alpha-Mg: theory against experiment

Lattice constant a: calculated: PBE 3.199 Å; vdW-DF3-opt2 3.17 Å; r²SCANh 3.2 Å; PBEsol 3.177 Å; r²SCAN-L 3.133 Å; r²SCAN+D4 3.175 Å; LDA 3.132 Å; MS2 3.153 Å; PBE0 3.197 Å; SCAN 3.156 Å; revTPSS 3.171 Å; r2SCAN 3.174 Å; BLYP 3.218 Å; HSE06 3.213 Å | experiment: 3.209 Å (hcp, 298 K); 3.2 Å (hexagonal, 293 K); 3.21 Å (hex); 3.209 Å (298 K)
Volume: calculated: HSE06 22.85 Å³/atom; PBE+D3 22.04 Å³/atom; PBE 22.88 Å³/atom; optB86b-vdW 22.74 Å³/atom; B3LYP 22.97 Å³/atom; MS2 22.5 Å³/atom; PBEsol 22.49 Å³/atom; rVV10 22.44 Å³/atom; OFR2 22.01 Å³/atom; r2SCAN 22.55 Å³/atom; PBE0 22.71 Å³/atom; PET-OMat-S (machine-learned potential) 22.67 Å³/atom; HSE06+D3 21.29 Å³/atom; MS-B86bl 23.37 Å³/atom | experiment: 23.24 Å³/atom (diffraction)
Grüneisen parameter at 300 K: calculated: PBEsol 1.491; LDA 1.529; PBE 1.538; PET-OMAD-S (machine-learned potential) 1.611 | experiment: 1.42; 1.51 (hexagonal, 298 K); 1.5; 1.48